Task: estimate the MACE-MPA-0 (machine-learned potential) result for LiCo2SbSe4 in I-42m.
Answer: E$_{f}$ -0.3 eV/atom

Q: What does DFT-LDA give for orthorhombic HfNb$_{2}$MoAs$_{4}$ in Pmm2?
A: The calculated band gap E$_{g}$ is 0.0 eV.

Task: estimate the DFT-LDA result for rhombohedral VSnO$_{2}$ in R-3m.
Answer: E$_{f}$ -2.0 eV/atom

Q: What does GGA-PBEsol give for Fe2Pt3Ni2 in I4mm?
A: The ρ$_{calc}$ is 15.07 g/cm3, the mean distance to the closest neighbouring atom is 2.551 angstrom, the lattice parameter along the a axis is 2.673 angstrom, the unit-cell parameter c is 25.12 angstrom and the average nearest-neighbor distance at the 12-coordinate Fe site is 2.615 angstrom.

Q: What does PET-OMat-S (machine-learned potential) give for orthorhombic CaPdSn$_{4}$ in Cmcm (remark: without LO-TO splitting)?
A: The ω$_{max}$(Γ) is 163 cm⁻¹.

Task: estimate the r²SCAN+SOC result for monoclinic V$_{10}$CuAu in C2/m ([010]–[100] shear strain: +3%).
Answer: average DOS within approximately ±0.4 eV of the Fermi level 1.016 states/eV per atom

Task: estimate the DD-r²SCANH result for orthorhombic ordered Mg$_{0.5}$Cd$_{0.5}$Se in Amm2 (+1% biaxial strain parallel to (100)).
Answer: calculated band gap E$_{g}$ 2.9 eV

Task: estimate the DFT-LDA result for tetragonal Ta$_{8}$Co$_{2}$AlGa in P422.
Answer: average DOS within approximately ±0.4 eV of the Fermi level 0.852 states/eV per atom

Q: What does r²SCAN+rVV10 give for Ni3In in P63/mmc (at 12 GPa)?
A: The average DOS within approximately ±0.2 eV of the Fermi level is 0.814 states/eV per atom, the spin polarisation near the Fermi level is -63.40 % and the maximum site-projected spin moment is 0.309 μB.

Task: estimate the SG4 result for orthorhombic La$_{4}$Sc$_{4}$Ge$_{4}$CN in Cmmm (uniaxially strained by +0.8% along [100]).
Answer: average DOS within approximately ±0.4 eV of the Fermi level 0.504 states/eV per atom

Q: What does r²SCAN give for YAu4In in Cmmm (on the lattice of YZn4In)?
A: The average DOS within approximately ±0.2 eV of the Fermi level is 0.452 states/eV per atom.

Task: estimate the GGA-PBEsol result for orthorhombic ordered W$_{0.75}$Mo$_{0.25}$O$_{3}$ in Pmm2 (pressure: 4 GPa).
Answer: calculated E$_{g}$ (direct) 0.342 eV

Q: What does MACE-MPA-0 (machine-learned potential) give for orthorhombic V$_{3}$Cr$_{4}$Si in Pmmm?
A: The E$_{f}$ is -0.2 eV/atom.

Task: estimate the MACE-MPA-0 (machine-learned potential) result for tetragonal Y4LuSb5 in I4/m, no. 87.
Answer: elastic tensor component C$_{44}$ 24.06 GPa, Poisson's ratio (Hill) 0.251, longitudinal acoustic velocity (polycrystalline average) 4.079 km/s, isotropic aggregate V$_{S}$ 2.352 km/s and Θ$_{D}$ (elastic) 251.1 K

Task: estimate the PET-OMAD-S (machine-learned potential) result for orthorhombic Cu$_{3}$AsS$_{4}$ in Pmc2$_{1}$.
Answer: isotropic aggregate V$_{S}$ 2.042 km/s and Θ$_{D}$ (elastic) 262.8 K
Experimentally, Cu3AsS4 (phase not stated) has a transverse speed of sound of 3.3 km/s (298 K, ultrasound).

Q: What does TM give for rhombohedral ordered Ti$_{0.5}$Hf$_{0.5}$N in R-3m (pressure: 8 GPa)?
A: The volume per atom is 10 A^3/atom.

Q: What does r²SCAN give for CsRbAuBr4 in Pmmm?
A: The calculated band gap E$_{g}$ is 0.0 eV.

Task: estimate the DFT-LDA result for monoclinic C$_{9}$H$_{4}$IN$_{3}$S$_{2}$ in P2$_{1}$/c.
Answer: hole effective mass m$_{h}$* harmonically averaged over directions 7.930 m_e

Task: estimate the r²SCAN result for GdNbO4 in C2/c (+2% uniaxial strain along [010], other dimensions held).
Answer: net spin moment 1.2 Bohr magnetons per atom

Task: estimate the r²SCAN+rVV10 result for ZnSnSCl2 in Cmcm.
Answer: lattice parameter along the a axis 3.802 angstrom, b lattice parameter 12.88 angstrom, unit-cell parameter c 9.121 angstrom, ρ$_{calc}$ 4.268 g/cm3, mean distance to the closest neighbouring atom 2.512 angstrom and distance from tin to the closest atom in its first coordination shell 2.630 angstrom

Q: What does GGA-PBEsol give for cubic BaYPt$_{4}$ in F-43m?
A: The volume per atom is 19 A^3/atom.

Q: What does r²SCAN+D3(BJ)-ATM give for Ta5Rh in Cmmm (+2% uniaxial strain along [100]) (remark: doubtful: the average over energy may be far from the value at the Fermi level itself, and can even change the other way)?
A: The average DOS within approximately ±0.2 eV of the Fermi level is 0.675 states/eV per atom.

Task: estimate the AM05 result for Y3PdIn5 in P-62m (+0.75% uniaxial strain along [1-100]).
Answer: average DOS within approximately ±0.2 eV of the Fermi level 0.330 states/eV per atom

Q: What does PET-OMat-S (machine-learned potential) give for tetragonal NbRh in P4/mmm?
A: The Voigt–Reuss–Hill shear modulus is 68.22 GPa, the Hill Young's modulus E$_{H}$ is 184.6 GPa, the elastic tensor component C$_{11}$ is 328.3 GPa, the elastic tensor component C$_{12}$ is 114.5 GPa, the elastic tensor component C$_{13}$ is 169.7 GPa and the elastic tensor component C$_{33}$ is 321.4 GPa.

Q: What does PET-MAD-S 1.6 (machine-learned potential) give for orthorhombic Pb$_{2}$CdSnSe$_{4}$ in Cmmm?
A: The lowest zone-center optical phonon frequency (negative if imaginary) is -33.07 cm⁻¹.

Q: What does r²SCAN give for K4IrS4 in C2/m (remark: not the ground state)?
A: The E$_{f}$ is -0.9 eV/atom.

Task: estimate the DFT-LDA result for trigonal HgInTeI in P3m1 (-0.8% biaxial strain parallel to (0001)).
Answer: m$_{e}$* 0.10 m_e

Task: estimate the GGA-PBEsol result for monoclinic La$_{2}$W$_{2}$C$_{3}$ in C2/m.
Answer: volume per atom 16 A^3/atom

Task: estimate the GGA-PBEsol result for rhombohedral CrGaF$_{6}$ in R-3 (remark: doubtful).
Answer: average nearest-neighbor distance at the 6-coordinate Ga site 1.901 angstrom

Task: estimate the HSE06+D3(BJ) result for orthorhombic C$_{3}$H$_{3}$IO$_{2}$ in Cmce (pressure: 1.5 GPa).
Answer: volume per atom 12 A^3/atom
Measurements on C3H3IO2 (Cmce) at ambient pressure find a volume of 13.97 Å³/atom (213 K, diffraction).

Task: estimate the WC result for cubic Mg$_{2}$RuH$_{6}$ in Fm-3m (pressure: 6 GPa).
Answer: m$_{e}$* 0.70 m_e

Task: estimate the HSE result for Ta2TiMoSi4 in Pmm2.
Answer: volume per atom 15 A^3/atom